Computed values

r²SCAN+rVV10 gives RbNa2BS3 [Pmmn] a formation energy from the elements of -1.15 eV atom⁻¹.
r²SCAN predicts that BaSrZrO4 [I4mm] has a formation energy from the elements of -3.37 eV atom⁻¹.
r²SCAN+U predicts that SrFeNpO5 [C2/c] has a formation energy from the elements of -2.85 eV atom⁻¹.
r²SCAN gives hexagonal Cu<sub>3</sub>Ni<sub>2</sub>Ti<sub>3</sub> [P-62m] a formation energy from the elements of -0.21 eV atom⁻¹.
r²SCAN+rVV10 predicts that triclinic C<sub>6</sub>H<sub>4</sub>FeN<sub>3</sub>O<sub>4</sub>S [P-1] has a formation energy from the elements of -0.10 eV atom⁻¹.
r²SCAN gives monoclinic Al<sub>2</sub>Ni<sub>4</sub>Zr [P2<sub>1</sub>/m] a formation energy from the elements of -0.51 eV atom⁻¹.
r²SCAN+rVV10 gives EuGd2Te4 [P2/m] a formation energy from the elements of -1.73 eV atom⁻¹.
r²SCAN+rVV10 predicts that monoclinic BePbCsCl<sub>5</sub> [C2/c] has a formation energy from the elements of -1.74 eV atom⁻¹.
r²SCAN predicts that hexagonal Ga<sub>2</sub>Pt<sub>3</sub>Sr [P6/mmm] has a formation energy from the elements of -0.95 eV atom⁻¹.
r²SCAN gives rhombohedral Cu<sub>4</sub>ScP<sub>2</sub> [R-3m] a formation energy from the elements of -0.49 eV atom⁻¹.
r²SCAN gives Co19Ge12 [P1] a formation energy from the elements of -0.02 eV atom⁻¹.
r²SCAN predicts that monoclinic In<sub>3</sub>Pd<sub>2</sub>La<sub>3</sub> [C2/m] has a formation energy from the elements of -0.77 eV atom⁻¹.
r²SCAN gives tetragonal Pd<sub>4</sub>Sr<sub>2</sub>As<sub>3</sub> [I-4m2] a formation energy from the elements of -0.89 eV atom⁻¹.
r²SCAN predicts that cubic IrF<sub>3</sub> [Fd-3m] has a formation energy from the elements of -1.51 eV atom⁻¹. In the lab, Ir2F6 (R-3c) shows a formation enthalpy of -1013 kJ/mol (0 K).
r²SCAN predicts that SrAuZn2Al [Imm2] has a formation energy from the elements of -0.46 eV atom⁻¹.
r²SCAN+rVV10 predicts that monoclinic C<sub>30</sub>H<sub>18</sub>F<sub>12</sub>N<sub>6</sub>P<sub>2</sub>RhS<sub>6</sub> [C2/m] has a formation energy from the elements of -0.49 eV atom⁻¹.
r²SCAN predicts that hexagonal SnCuHf [P6<sub>3</sub>mc] has a formation energy from the elements of -0.29 eV atom⁻¹.
r²SCAN+U gives rhombohedral SnCr<sub>2</sub>ZnO<sub>6</sub> [R3] a formation energy from the elements of -2.07 eV atom⁻¹.
r²SCAN gives monoclinic Pd<sub>3</sub>Ca<sub>2</sub>O<sub>8</sub> [C2/m] a formation energy from the elements of -1.43 eV atom⁻¹.
r²SCAN+rVV10 predicts that monoclinic H<sub>3</sub>O<sub>2</sub> [C2/c] has a formation energy from the elements of -0.86 eV atom⁻¹.
r²SCAN+rVV10 gives orthorhombic SnRbCs<sub>2</sub>Sb<sub>2</sub> [Ibam] a formation energy from the elements of -0.50 eV atom⁻¹.
r²SCAN+rVV10 predicts that monoclinic C<sub>30</sub>H<sub>30</sub>O<sub>6</sub>S<sub>2</sub> [C2] has a formation energy from the elements of -0.14 eV atom⁻¹.
r²SCAN gives tetragonal SnLa<sub>2</sub>Ge<sub>2</sub> [P4/mbm] a formation energy from the elements of -0.87 eV atom⁻¹.
r²SCAN+U predicts that SnV6O12 [R-3] has a formation energy from the elements of -2.37 eV atom⁻¹.